First-principles data

hexagonal TaNb<sub>2</sub>N<sub>3</sub> [P-6m2], (0001) in-plane biaxial strain of +2.25%; DFT (PBEsol); a-axis length 2.997 angstrom; lattice constant c 8.521 angstrom; density ρ 10.24 g/cm³; average nearest-neighbor distance ⟨d<sub>NN</sub>⟩ 2.235 angstrom; d<sub>min</sub>(Ta–first shell) 2.234 angstrom; d<sub>max</sub> from Ta to its first coordination shell 2.234 angstrom
orthorhombic SrPbGeO<sub>4</sub> [P2<sub>1</sub>2<sub>1</sub>2<sub>1</sub>], (010) in-plane biaxial strain of +2.25%; DFT (PBE); a-axis length 6.227 angstrom; b 7.328 angstrom; lattice constant c 10.32 angstrom; density ρ 6.084 g/cm³; average nearest-neighbor distance ⟨d<sub>NN</sub>⟩ 1.967 angstrom; d<sub>min</sub>(O–first shell) 1.773 angstrom
triclinic AlGaNAs [P1], Cm atomic arrangement with 67% mixed pairs; DFT (r2SCAN); a-axis length 3.555 angstrom; b 6.172 angstrom; lattice constant c 6.313 angstrom; density ρ 4.709 g/cm³; average nearest-neighbor distance ⟨d<sub>NN</sub>⟩ 2.070 angstrom
monoclinic BiInSb<sub>2</sub>Te<sub>6</sub> [Cm]; PBE+D3(BJ); a-axis length 20.09 angstrom; b 4.310 angstrom; lattice constant c 7.384 angstrom; density ρ 6.984 g/cm³; average nearest-neighbor distance ⟨d<sub>NN</sub>⟩ 3.004 angstrom; cell angle beta (conventional cell) 97.51 deg
orthorhombic Ge<sub>2</sub>N<sub>2</sub>O [Cmc2<sub>1</sub>], (001) in-plane biaxial strain of +1%; DFT (PBE); a-axis length 9.554 angstrom; b 5.908 angstrom; lattice constant c 5.182 angstrom; density ρ 4.298 g/cm³; average nearest-neighbor distance ⟨d<sub>NN</sub>⟩ 1.819 angstrom; d<sub>min</sub>(Ge–first shell) 1.797 angstrom [experiment: Ge2N2O (Cmc21): a = 9.312, b = 5.755, c = 5.105 Å (time-of-flight neutron diffraction, on the paper's own axes)]
trigonal Cu<sub>2</sub>ZrP<sub>2</sub> [P-3m1], (0001) in-plane biaxial strain of +1.6%; DFT (PBEsol); a-axis length 3.842 angstrom; lattice constant c 6.023 angstrom; density ρ 6.046 g/cm³; average nearest-neighbor distance ⟨d<sub>NN</sub>⟩ 2.378 angstrom; d<sub>min</sub>(Zr–first shell) 2.687 angstrom; d<sub>max</sub> from Zr to its first coordination shell 2.687 angstrom
Ta4VC5 [R-3m]; DFT (PBE); a-axis length 3.136 angstrom; lattice constant c 38.10 angstrom; density ρ 12.81 g/cm³; average nearest-neighbor distance ⟨d<sub>NN</sub>⟩ 2.201 angstrom; d<sub>min</sub>(V–first shell) 2.151 angstrom; d<sub>max</sub> from V to its first coordination shell 2.151 angstrom
SnGe3 [R3m]; DFT (r2SCAN); a-axis length 4.179 angstrom; lattice constant c 20.50 angstrom; density ρ 5.408 g/cm³; average nearest-neighbor distance ⟨d<sub>NN</sub>⟩ 2.510 angstrom; d<sub>min</sub>(Ge–first shell) 2.456 angstrom; d<sub>max</sub> from Ge to its first coordination shell 2.653 angstrom